| Crystal | Symmetry | Functional | Enthalpy of formation [eV per atom] | experiment |
|---|---|---|---|---|
| ilmenite NiTiO3 | - | rVV10 | -2.29 | formation enthalpy -1202 kJ/mol (298 K, Kubaschewski's thermochemical tables) |
| InCl3 | C2/m | r²SCANh | -1.41 | formation enthalpy -537 kJ/mol (298 K) |
| α-Na2B4O7 | P-1 | optB86b-vdW | -2.46 | formation enthalpy -777.7 kcal/mol (298 K, crystalline) |
| magnesite (MgCO3) | R-3c | revPBE+D3 | -2.01 | formation enthalpy -1095.8 kJ/mol, or -2.2714 eV/atom (magnesite, 298.15 K) |